DFT results

V11Fe (space group Immm) | r2SCAN+rVV10 | mean atomic volume: 13 Å^3/atom
orthorhombic CsH2AsO4 | hybrid DFT (HSE06) | mean atomic volume: 16 Å^3/atom [experiment: volume = 15.72 Å³/atom (diffraction)]
Y3IrPd2Al3 (space group P-62m) | DFT (r2SCAN) | mean atomic volume: 20 Å^3/atom
Sn2Pb3STe4 (space group No. 44) | DFT (LDA) | mean atomic volume: 30 Å^3/atom
FeCoNi (space group No. 62) | MEAM (force field) | mean atomic volume: 11 Å^3/atom
Ba3GeO (space group No. 140) | MACE-MPA-0 (machine-learned potential) | mean atomic volume: 32 Å^3/atom
ordered Hf2Fe2IrRhAl0.5In1.5 (space group No. 42) | PET-OMat-S (machine-learned potential) | mean atomic volume: 16 Å^3/atom
Sc3Se2S2 (space group No. 2) | DFT-PBEsol | mean atomic volume: 20 Å^3/atom
Hf2AgPdCu2 (space group No. 139) | optPBE-vdW | mean atomic volume: 17 Å^3/atom
Y4Au3Zn (space group No. 123) | r2SCAN+rVV10 | mean atomic volume: 23 Å^3/atom
TaAu5 (space group C2/m) | MACE-MPA-0 (machine-learned potential) | mean atomic volume: 18 Å^3/atom
PtNi3Al4 (space group No. 139) | DFT-PBEsol | mean atomic volume: 12 Å^3/atom
MoCo4 (space group No. 12) | CHGNet 0.3.0 (machine-learned potential) | mean atomic volume: 11 Å^3/atom
Fe6PtNi2 (space group No. 12) | DFT-PBEsol | mean atomic volume: 12 Å^3/atom
TaTi3Si4 (space group No. 36) | DFT-PBEsol | mean atomic volume: 15 Å^3/atom
Cs2Pt2NiSe4 (space group No. 69) | DFT-PBEsol | mean atomic volume: 28 Å^3/atom
RhCo5Ni (space group No. 8) | SevenNet-l3i5 (machine-learned potential) | mean atomic volume: 11 Å^3/atom
CoRuNiGa3 (space group No. 139) | PET-OMat-S (machine-learned potential) | mean atomic volume: 13 Å^3/atom
CaBiSbO4 (space group No. 12) | SevenNet-l3i5 (machine-learned potential) | mean atomic volume: 17 Å^3/atom
Ti4Rh8Ni3Pd (space group No. 139) | PET-OMat-S (machine-learned potential) | mean atomic volume: 14 Å^3/atom
Lu2SiGeO7 (space group No. 8) | DFT-PBEsol | mean atomic volume: 13 Å^3/atom
CuCNSe (space group No. 160) | hybrid DFT (HSE06) | mean atomic volume: 21 Å^3/atom
Ag8SbP2 (space group No. 12) | DFT-PBEsol | mean atomic volume: 18 Å^3/atom
LuCuC (space group P42/mmc) | DFT-PBEsol | mean atomic volume: 15 Å^3/atom